Calculated properties

In₂GaAlP₄ in R3m, neutral P on the Ga site, 32-atom supercell, referenced to the pure elements by PBE -> E_f 2.33 eV
Fe₃Ni₂ in C2/m by PBEsol -> atomic volume 10.9 Å^3/atom
GaS in R-3m by vdW-DF -> computed minimum direct energy gap 1.776 eV; vs expt.: GaS (3-layer polytype, R-3m): band gap 2.55 eV (film, room-temperature photoluminescence)
WMo₃Te₈ in Pmm2, neutral Mo-site vacancy (site 2 of 3), 24-atom supercell, referenced to the pure elements by rev-vdW-DF2 -> E_f 3.03 eV
(001)-oriented rock-salt SnTe surface, 15.7-Å-thick slab by LDA -> computed minimum direct energy gap 0.224 eV; vs expt.: bulk SnTe (Fm-3m): band gap 0.18 eV
P, sheet, biaxially strained in-plane by +0.8% by PBEsol -> computed max. energy gap near EF 0.929 eV, computed electronic gap between occupied and empty levels 0.929 eV
BaSrTi₂O₆ in Fm-3m by PBEsol -> mean clamped-ion dielectric constant 6.575, directionally averaged long-wavelength refractive index 2.564, Δn (ne − no) 0.000; vs expt.: Ba0.5Sr0.5TiO3 (alloy, Pm-3m): electronic permittivity 5.43 (298 K, square of refractive index, film deposited at 25% OMR, refractive index squared), refractive index 2.37 (film, at 600 nm, 298 K)
InGa₂Se₂S in Cm, sheet, 2-layer by PBE0@PBE -> computed E_gap 2.83 eV
MgZnCl₄ in C2/m by PBE+D3(BJ) -> VRH shear modulus G 12.03 GPa, E_VRH 30.64 GPa
(100)-oriented PtPdGeSi surface in Pmn2₁, 5.4-Å-thick slab by WC -> computed E_gap 0.00 eV
HfZrS₄ in P2/m, sheet, 2-layer by PBE+D3(BJ) -> energy of cleavage 0.42 J m-2
WMoSe2Te2 in P3m1, neutral W vacancy, 24-atom cell by HSE06 -> computed electronic gap between occupied and empty levels 0.142 eV
B₅AlSb₆ in P3m1, Sn dopant on a B site (site 3 of 5), sublattice concentration 1/20 by PBEsol (remark: doubtful) -> average DOS within approximately ±0.4 eV of the Fermi level 0.140 states/eV per atom
MgCd₂S₃ in P6₃mc by r²SCAN -> cell length a 4.117 Å, lattice constant c 20.03 Å
CoAs2 in P21/c, (010) surface, 8.7 Å film by PBE (remark: doubtful: it includes the strain energy of another functional's geometry) -> specific surface energy 1.28 J m-2
(111)-oriented La₃Mg surface in Pm-3m, 8.7-Å-thick slab by optB88-vdW -> electron work function 2.45 eV
(010)-oriented NiCu₂ surface in Immm, 8.8-Å-thick slab by WC (remark: doubtful) -> average DOS within approximately ±0.2 eV of the Fermi level 0.760 states/eV per atom
(11-20)-oriented Hg₂SeTe surface in P3m1, 9.1-Å-thick slab by r²SCAN (remark: doubtful: it includes the strain energy of another functional's geometry) -> specific surface energy 0.10 J m-2
(100)-oriented ThCr2Si2-type LaPd₂As₂ surface, 8.7-Å-thick slab by optB86b-vdW -> average DOS within approximately ±0.2 eV of the Fermi level 0.546 states/eV per atom
zinc-blende SnC, Bi dopant on a Sn site, sublattice concentration 1/16 by HSE06 -> computed max. energy gap near EF 1.018 eV, computed electronic gap between occupied and empty levels 0.000 eV
VSnTe₄ in P2/m, neutral interstitial C, calculated in a cell of 24 atoms by rVV10 -> average DOS within approximately ±0.4 eV of the Fermi level 0.687 states/eV per atom, spin polarization ratio near the Fermi energy 9.18 %, total magnetic moment per cell 0.594 μ_B, largest atomic spin magnetic moment 1.294 μ_B
(100)-oriented rutile-type SiO₂ surface, 8.4-Å-thick slab by vdW-DF-cx -> ionization energy 8.80 eV; vs expt.: SiO2 (amorphous): ionisation energy 9.4 eV
RuNiAl₂, (110) film, thickness ≈ 10 Å by PBEsol -> average DOS within approximately ±0.2 eV of the Fermi level 0.559 states/eV per atom
PbO in P4/nmm, sheet, 1 ML by rVV10 -> computed E_gap 2.50 eV; vs expt.: bulk PbO (tetragonal alpha-PbO, P4/nmm): band gap 1.9 eV (optical measurement)
HfC, (110) film, ~14 Å thick, outermost Hf replaced by Nb by LDA -> electron work function 4.56 eV
InBP₂ in P3m1 by PBE -> average DOS within approximately ±0.2 eV of the Fermi level 0.120 states/eV per atom
LaScTa₂O₈ in Cm by PBEsol -> cell length a 14.96 Å, lattice parameter b 3.892 Å, lattice constant c 5.487 Å, density 7.019 g/cm3, mean nearest-neighbour (NN) spacing 1.981 Å, conventional unit cell angle β 93.92 deg
In₂Al₃Sb₅ in Cm by PBE0@PBE -> computed max. energy gap near EF 1.476 eV, computed electronic gap between occupied and empty levels 1.476 eV
GaAlSeS₂ in Cm by PET-OMAD-S (machine-learned potential) -> polycrystalline shear wave velocity 2.791 km/s, θD^el 343.3 K
CdZnSe2 in R3m by LDA -> atomic volume 24.2 Å^3/atom
BeTeO₄ in I-4, Au dopant on a Be site, sublattice concentration 1/5 by LDA -> total magnetic moment per cell 1 μ_B, largest atomic spin magnetic moment 0.448 μ_B
As2Se3 in C2/m, sheet, 4 layers by PBE+D3(BJ) -> energy of cleavage 0.55 J m-2